Simulation summary

Cd2SeTe in P3m1 (+3% biaxial strain in the (0001) plane) was studied in PET-OMat-S (machine-learned potential), where its lowest optical phonon at the zone centre (negative if imaginary) equals 32.52 cm⁻¹.
Within PET-MAD-S 1.6 (machine-learned potential), a sheet of GaSe (-1% uniaxial strain along a shortest lattice vector) is found to have a lowest optical phonon at the zone centre (negative if imaginary) of 54.04 cm⁻¹.
Within PET-OMat-S (machine-learned potential), ZnSnN2 in R-3m is found to have a lowest optical phonon at the zone centre (negative if imaginary) of 47.12 cm⁻¹.
AlB2-type vanadium diboride (biaxial ε∥ = -1%, (0001) plane) was studied in BLYP, where its lowest optical phonon at the zone centre (negative if imaginary) equals 422.9 cm⁻¹.
Ca2AlTaO6 (calcium aluminum tantalum oxide) in P4/mmm, #123 was studied in r²SCAN+D3(BJ), where its lowest optical phonon at the zone centre (negative if imaginary) equals -83.00 cm⁻¹.
SnSi3 (tin silicide) in Fmm2, #42 (under +5.4% shear between [100] and [001]) was studied in GGA-PBEsol, where its lowest optical phonon at the zone centre (negative if imaginary) equals 88.17 cm⁻¹.
A sheet of Sc2Te3 was studied in GGA-PBEsol, where its lowest optical phonon at the zone centre (negative if imaginary) equals 48.60 cm⁻¹.
Sc2AlN3 (scandium aluminum nitride) in P-3m1, #164 was studied in GGA-PBEsol, where its lowest optical phonon at the zone centre (negative if imaginary) equals 186.3 cm⁻¹ and its mean electronic relative permittivity equals 9.428.
Within DFT-LDA, ZnAl2 in P-3m1 is found to have a lowest optical phonon at the zone centre (negative if imaginary) of 91.77 cm⁻¹.
cubic zirconium nitride ((001) in-plane biaxial strain of +1.5%, no out-of-plane cell relaxation) was studied in AM05, where its lowest optical phonon at the zone centre (negative if imaginary) equals 458.4 cm⁻¹.
Within r2SCAN meta-GGA, ThTi2O6 (thorium titanate) in C2/m, #12 is found to have a lowest optical phonon at the zone centre (negative if imaginary) of 113.5 cm⁻¹, a mean electronic relative permittivity of 5.051 and a long-wavelength refractive index (mean over directions) of 2.248.
Within GGA-PBEsol, InGaO3 (indium gallium oxide) in R3c, #161 (-0.8% uniaxial strain parallel to [11-20]) is found to have a lowest optical phonon at the zone centre (negative if imaginary) of 133.5 cm⁻¹.
A sheet of SnBiSbTe4 was studied in GGA-PBEsol, where its lowest optical phonon at the zone centre (negative if imaginary) equals 28.41 cm⁻¹.
intermetallic YCd3 in Fm-3m, #225 was studied in optB88-vdW, where its lowest optical phonon at the zone centre (negative if imaginary) equals 95.98 cm⁻¹.
ScGaZnO4 in R3m (on the lattice of InGaZnO4) was studied in CHGNet 0.3.0 (machine-learned potential), where its lowest optical phonon at the zone centre (negative if imaginary) equals 93.93 cm⁻¹.
Within GGA-PBE, BaSrTi2O6 (BST50) in P4/mmm, #123 is found to have a lowest optical phonon at the zone centre (negative if imaginary) of -195.0 cm⁻¹.
Within GFN1-xTB (tight binding), GeSi2 in P3m1, #156 is found to have a lowest optical phonon at the zone centre (negative if imaginary) of 63.17 cm⁻¹.
BiScO3 (bismuth scandate) in R3m, #160 (under an applied pressure of 5 GPa) was studied in GGA-PBEsol, where its lowest optical phonon at the zone centre (negative if imaginary) equals 110.1 cm⁻¹, its mean electronic relative permittivity equals 5.634, its long-wavelength refractive index (mean over directions) equals 2.374 and its birefringence (extraordinary less ordinary index) equals -0.093.
Within PET-MAD-S 1.6 (machine-learned potential), In4Al2N5Sb in Cm, #8 is found to have a lowest optical phonon at the zone centre (negative if imaginary) of -59.05 cm⁻¹.
Mg4Bi2O9 (magnesium bismuth oxide) in P-3c1, #165 was studied in GGA-PBE, where its lowest optical phonon at the zone centre (negative if imaginary) equals 67.79 cm⁻¹.
Within GGA-PBEsol, Al4PSb2As in Pmm2, #25 is found to have a lowest optical phonon at the zone centre (negative if imaginary) of 60.00 cm⁻¹.
Within SevenNet-0+D3(BJ) (machine-learned potential), 1T-hafnium diselenide in P-3m1, #164 is found to have a lowest optical phonon at the zone centre (negative if imaginary) of 101.6 cm⁻¹.
Within DFT-LDA, a sheet of SnO (tin monoxide) (in-plane strain: +1%, biaxial) is found to have a lowest optical phonon at the zone centre (negative if imaginary) of 96.43 cm⁻¹.
In2Ga2SSe3 in P3m1 (+2% biaxial strain in the (0001) plane, other dimensions held) was studied in PBE+D3(BJ), where its lowest optical phonon at the zone centre (negative if imaginary) equals 18.03 cm⁻¹.
Within GGA-PBE, NiSi2 in Fm-3m (+2.4% biaxial strain in the (001) plane) is found to have a lowest optical phonon at the zone centre (negative if imaginary) of 282.8 cm⁻¹.
Within GGA-PBEsol, W3SnC in Pm-3m is found to have a lowest optical phonon at the zone centre (negative if imaginary) of -63.22 cm⁻¹.
Within rev-vdW-DF2, CdSn3O4 (cadmium tin oxide) in P4mm, #99 is found to have a lowest optical phonon at the zone centre (negative if imaginary) of 20.42 cm⁻¹.
Within AM05, MgIn in P4/mmm is found to have a lowest optical phonon at the zone centre (negative if imaginary) of 148.4 cm⁻¹.
Cu2InAlS4 in P-3m1 was studied in SevenNet-l3i5 (machine-learned potential), where its lowest optical phonon at the zone centre (negative if imaginary) equals 17.51 cm⁻¹.
zinc-blende silicon carbide (+2.4% uniaxial strain parallel to [001]) was studied in GGA-PBEsol, where its lowest optical phonon at the zone centre (negative if imaginary) equals 773.1 cm⁻¹, its mean electronic relative permittivity equals 7.115, its long-wavelength refractive index (mean over directions) equals 2.667 and its birefringence (extraordinary less ordinary index) equals 0.025. Experimentally, unstrained SiC (6-layer polytype, P63mc) has a size of the birefringence of 0.043 (at 589 nm, Thibault's sodium-light value). Experimentally, unstrained SiC (F-43m) has an electronic permittivity of 6.52. Experimentally, unstrained SiC (β, F-43m) has a refractive index of 2.6446 (at 616 nm).
Within r²SCAN+D3(BJ), cubic zinc sulfide (biaxial ε∥ = +3%, (001) plane) is found to have a lowest optical phonon at the zone centre (negative if imaginary) of 266.3 cm⁻¹.
Within GGA-PBE, intermetallic TiCoMoAl in F-43m, #216 is found to have a lowest optical phonon at the zone centre (negative if imaginary) of 138.3 cm⁻¹.